{"formula": "Zn₄Ir₂Ni", "sg": "I4/mmm, No. 139", "xc": "DFT (r2SCAN)", "distance between the nearest iridium and zinc atoms [Å]": 2.54, "distance between the nearest nickel and zinc atoms [Å]": 2.54}
{"formula": "ordered Ba₀.₅Sr₀.₅O₂", "sg": "C2/m, No. 12", "xc": "hybrid DFT (HSE06)", "theoretical bandgap energy [eV]": 4.70}
{"formula": "InLa₇", "sg": "Fm3̄m, No. 225", "xc": "DFT (r2SCAN)", "average QTAIM atomic volume of La [Å³]": 33.1, "average QTAIM atomic volume of In [Å³]": 41.2}
{"formula": "Mo₂PaO₈", "sg": "Cm, No. 8", "xc": "DFT (r2SCAN)", "m_e* [m₀]": 3.10}
{"formula": "Mo₃Nb₂Ta₂", "sg": "R3̄m, No. 166", "xc": "DFT (r2SCAN)", "real part ε_1 of the complex permittivity for 633 nm light": -4.4, "Im(ε) at 633 nm": 27}
{"formula": "rhombohedral cuprous ferrite", "xc": "r2SCAN+U", "rigidity modulus [GPa]": 52.6, "elastic modulus (E) [GPa]": 142, "Poisson's coefficient ν": 0.35, "volumetric mass density [g/cm³]": 5.50, "bulk modulus under hydrostatic loading [GPa]": 149, "universal anisotropic index": 2.6, "lab value": "density = 5.41 g/cm³ (delafossite), bulk modulus = 148 GPa (powder, high-pressure X-ray diffraction)"}
{"formula": "Ir₆FeTi", "sg": "P4/mmm, No. 123", "xc": "DFT (r2SCAN)", "V/N [Å3/atom]": 14.1}
{"formula": "Ba2Ga(OH)7", "sg": "C2/c", "xc": "DFT (r2SCAN)", "ΔE_f [eV atom⁻¹]": -1.75}
{"formula": "VK₂Cl₄F₂", "sg": "C2/m, No. 12", "xc": "r2SCAN+U+rVV10 shifted to the HSE06 gap", "energy at which direct absorption first reaches 1 per micrometre [eV]": 3.64, "theoretical absorption onset relative to the band gap [eV]": 0.63, "energy at which direct absorption first reaches 10 per micrometre [eV]": 3.95, "α_direct at λ = 589 nm [per μm]": 0.00, "ideal solar cell efficiency η (thickness L = 0.5 μm, direct absorption) [%]": 0.9}
{"formula": "SnZrMg₁₄", "sg": "P6̄m2, No. 187", "xc": "DFT (r2SCAN)", "number of electrons outside the atoms per formula unit": 0.30}
{"formula": "Cu₂Na₂B₁₂O₂₁", "sg": "C2/c, No. 15", "xc": "DFT (r2SCAN)", "elastic stiffness constant C44 [GPa]": 20.3, "elastic stiffness constant C55 [GPa]": 27.3, "elastic stiffness constant C66 [GPa]": 34.7, "elastic stiffness constant C15 [GPa]": 1.1, "elastic stiffness constant C25 [GPa]": 4.8, "elastic stiffness constant C35 [GPa]": -2.6}
{"formula": "Nb₃SrO₇N", "sg": "Cm, No. 8", "xc": "DFT (r2SCAN)", "elastic stiffness constant C46 [GPa]": -1.1}
{"formula": "CoN₂H₆Cl₂", "sg": "C2/m, No. 12", "xc": "r2SCAN+U+rVV10", "largest spin magnetic moment in an atom-centered sphere [μB]": 2.58}
{"formula": "Na3Sc2PaS6", "sg": "C2/m", "xc": "hybrid DFT (HSE06)", "theoretical bandgap energy [eV]": 0.00}
{"formula": "La₃GeSe₂", "sg": "Immm, No. 71", "xc": "r2SCAN+rVV10", "remark": "metallic, and in good metals electrons carry most of the heat", "Pugh ratio (K/G)": 1.72, "longitudinal sound velocity [km/s]": 4.46, "transverse elastic wave velocity v_t [km/s]": 2.55, "average sound velocity [km/s]": 2.83, "Debye temperature [K]": 274, "lower limit of lattice thermal conductivity [W/(m·K)]": 0.56}
{"formula": "Hg₃SbBr", "sg": "R3̄c, No. 167", "xc": "r2SCAN+rVV10", "distance between the nearest mercury and antimony atoms [Å]": 2.82, "distance between the nearest mercury and bromine atoms [Å]": 3.08}